First-principles data

As measured, GeS0.5Se0.5 (alloy, Pnma) has a band gap of 1.38 eV (polarised absorption and photoreflectance). ordered GeS0.5Se0.5 (space group P3m1, #156) was studied in HISS, where its calculated widest gap near the Fermi level equals 0.552 eV and its calculated gap between filled and empty levels equals 0.552 eV.

Within HSE06 hybrid DFT, the P_Te defect (next to 1 Cd and 3 Zn) in MgCd2ZnTe4 (space group R3m, #160) (1/16 substitution) (remark: doubtful: the k-mesh, or the interpolation on it, may be too coarse) is found to have a calculated widest gap near the Fermi level of 1.814 eV.

MgLa2GeO6 (space group R-3) was studied in HSE06 hybrid DFT, where its calculated widest gap near the Fermi level equals 6.044 eV and its calculated gap between filled and empty levels equals 6.044 eV.

The Ag_Pd defect in Na2PdH4 (space group I4/mmm, #139) (1/4 substitution) was studied in r2SCAN+rVV10, where its calculated widest gap near the Fermi level equals 1.733 eV and its calculated gap between filled and empty levels equals 0.000 eV.

Within r2SCAN+D3(BJ)-ATM, the Zn_Ti× defect in ZnTiN2 (space group I-42d, #122) (40-atom supercell) is found to have a calculated widest gap near the Fermi level of 2.055 eV and a calculated gap between filled and empty levels of 0.000 eV.

Within HSE06 hybrid DFT, a neutral Co-on-Li antisite in Na2LiCoH6 (space group P-3m1) (60-atom cell) is found to have a calculated widest gap near the Fermi level of 2.229 eV, a calculated gap between filled and empty levels of 2.229 eV, a net spin moment of the cell of 2 μB and a largest spin moment on one atom of 1.745 μB.

Within LC-ωPBE, the Se_Te defect (next to 2 Cd and 2 Zn) in CdZn3STe3 (space group Pmm2, #25) (1/12 substitution) is found to have a calculated widest gap near the Fermi level of 6.095 eV and a calculated gap between filled and empty levels of 6.095 eV.

The Li_i× defect in BeHgZn2Te4 (space group I-4, #82) (32-atom supercell) was studied in HSE06 hybrid DFT, where its calculated widest gap near the Fermi level equals 1.590 eV and its calculated gap between filled and empty levels equals 0.000 eV.

Within r2SCAN meta-GGA, In2Al6AsSb7 (space group P3m1) is found to have a calculated widest gap near the Fermi level of 0.335 eV and a calculated gap between filled and empty levels of 0.335 eV.

Within M05-2X, Cs3RhF6 (space group R-3, #148) is found to have a calculated widest gap near the Fermi level of 9.063 eV and a calculated gap between filled and empty levels of 9.063 eV.

Within PBEsol+SOC, a neutral Ge vacancy (6-fold site) in Sn3Ge2SiN8 (space group R3m) (56-atom cell) (remark: doubtful: the moment doesn't fit the electron count, so bands are partly filled on this k-mesh) is found to have a calculated widest gap near the Fermi level of 1.067 eV and a calculated gap between filled and empty levels of 0.000 eV.

When undoped TiS3 (P21/m) is measured, the band gap is 0.9 eV (77 K, photocurrent spectroscopy). Within DD-RSH-CAM, Au substituting for Ti in TiS3 (space group P21/m) (1 in 8) is found to have a calculated widest gap near the Fermi level of 0.662 eV, a calculated gap between filled and empty levels of 0.518 eV, a net spin moment of the cell of 1 μB and a largest spin moment on one atom of 0.260 μB.

Within DFT (PBEsol), the Ba_Sr defect in SrO2 (space group Cmcm, #63) (6.25% Ba doping) is found to have a calculated widest gap near the Fermi level of 2.579 eV and a calculated gap between filled and empty levels of 2.579 eV.

Experimentally, WTe2 (1T', 6-layer polytype) has a band gap of 0.06 eV (quantum spin Hall monolayer on bilayer graphene/6H-SiC, scanning tunneling spectroscopy). Within HISS, 2H-WTe2 (space group P63/mmc, #194) is found to have a calculated widest gap near the Fermi level of 1.268 eV and a calculated gap between filled and empty levels of 1.268 eV.

Within HSEsol, half-Heusler ScNiBi is found to have a calculated widest gap near the Fermi level of 0.277 eV and a calculated gap between filled and empty levels of 0.277 eV.

When undoped Mg3V2O8 (Cmce) is measured, the optical gap is 3.85 eV (fundamental absorption boundary, optical absorption). Within HISS, Ta substituting for V in Mg3V2O8 (space group Cmce) (1 in 4) is found to have a calculated widest gap near the Fermi level of 5.904 eV and a calculated gap between filled and empty levels of 5.904 eV.

Experimentally, undoped B3Si (Imma) has a band gap of 2.0 eV (diffuse reflectance). Within HSE06 hybrid DFT, Pt substituting for B (site 2 of 4) in B3Si (space group Imma) (1 in 24) is found to have a calculated widest gap near the Fermi level of 0.475 eV and a calculated gap between filled and empty levels of 0.000 eV.

Within HSE06 hybrid DFT, the Na_Ag defect (site 2 of 2) in Ag3AsS4 (space group Pmn21, #31) (1/12 substitution) is found to have a calculated widest gap near the Fermi level of 1.707 eV and a calculated gap between filled and empty levels of 1.707 eV.

Experimentally, undoped Cu2ZnSiS4 (orthorhombic, wurtzite-derived, Pmn21) has a band gap of 3.04 eV. Within HSE06 hybrid DFT, the Ni_Zn defect in Cu2ZnSiS4 (space group Pmn21, #31) (1/4 substitution) is found to have a calculated widest gap near the Fermi level of 1.502 eV, a calculated gap between filled and empty levels of 1.502 eV, a net spin moment of the cell of 2 μB and a largest spin moment on one atom of 1.589 μB.

A neutral Li interstitial in V5O12 (space group P1) (34-atom cell) was studied in r2SCAN0, where its calculated widest gap near the Fermi level equals 3.499 eV, its calculated gap between filled and empty levels equals 3.499 eV, its net spin moment of the cell equals 3 μB and its largest spin moment on one atom equals 0.813 μB.

Within M08-HX, the S_Te defect in ordered PbSe0.75Te0.25 (space group Cmmm, #65) (1/4 substitution) is found to have a calculated widest gap near the Fermi level of 3.069 eV and a calculated gap between filled and empty levels of 3.069 eV.

CuZn2GaTe4 (space group I-42m, #121) was studied in DD-RSH-CAM, where its calculated widest gap near the Fermi level equals 2.026 eV and its calculated gap between filled and empty levels equals 2.026 eV.

BaSr2AlO4F (space group I4/mcm, #140) was studied in HSE06 hybrid DFT, where its calculated widest gap near the Fermi level equals 6.132 eV and its calculated gap between filled and empty levels equals 6.132 eV.

TiSiO4 (space group P-421m, #113) was studied in DFT (PBEsol), where its calculated widest gap near the Fermi level equals 1.582 eV and its calculated gap between filled and empty levels equals 1.582 eV.

Within N12-SX, the v_Mn× defect in Mg3MnN3 (space group P3, #143) (42-atom supercell) (remark: doubtful) is found to have a calculated widest gap near the Fermi level of 1.273 eV.

In experiments on CdSe0.6Te0.4 (hexagonal, P63mc), the band gap is 1.55 eV (film, optical absorption). Within SCAN0, the v_Se× defect (site 2 of 2) in ordered CdSe0.6Te0.4 (space group I-4m2, #119) (30-atom supercell) is found to have a calculated widest gap near the Fermi level of 2.457 eV and a calculated gap between filled and empty levels of 2.457 eV.

Within HSE06 hybrid DFT, Fr2MgH4 (space group I4/mmm, #139) is found to have a calculated widest gap near the Fermi level of 3.643 eV and a calculated gap between filled and empty levels of 3.643 eV.

A neutral Sb vacancy (site 3 of 3) in Al4AsSb3 (space group I-42m) (32-atom cell) was studied in HSE06 hybrid DFT (remark: doubtful: a missing or small moment may come from starting with too little spin, or none), where its calculated widest gap near the Fermi level equals 0.339 eV, its calculated gap between filled and empty levels equals 0.000 eV, its net spin moment of the cell equals 0.000 μB and its largest spin moment on one atom equals 0.000 μB.

Experiment gives undoped SrAl2O4 (P21) an optical gap of 6.5 eV (onset of fundamental absorption in VUV spectra). Within B1WC, N substituting for O (site 1 of 3) in SrAl2O4 (space group Ama2) (12.5% N) is found to have a calculated widest gap near the Fermi level of 2.238 eV, a calculated gap between filled and empty levels of 2.238 eV, a net spin moment of the cell of 1 μB and a largest spin moment on one atom of 0.536 μB.

Within DD-r2SCANH, the P_S defect (site 1 of 3) in Mg2Zn2S3Se (space group Pm, #6) (1/12 substitution) is found to have a calculated widest gap near the Fermi level of 2.101 eV, a calculated gap between filled and empty levels of 1.762 eV, a net spin moment of the cell of 1 μB and a largest spin moment on one atom of 0.320 μB.

Within HISS, the Si_P defect (site 1 of 2) in BaCoP2O7 (space group P-1, #2) (1/12 substitution) (remark: doubtful) is found to have a calculated widest gap near the Fermi level of 2.765 eV.

Within HSE06 hybrid DFT, the N_C defect (site 2 of 2) in ordered Si3.5Ge1.5C2 (space group R3, #146) (25% N doping) is found to have a calculated widest gap near the Fermi level of 1.022 eV and a calculated gap between filled and empty levels of 0.000 eV.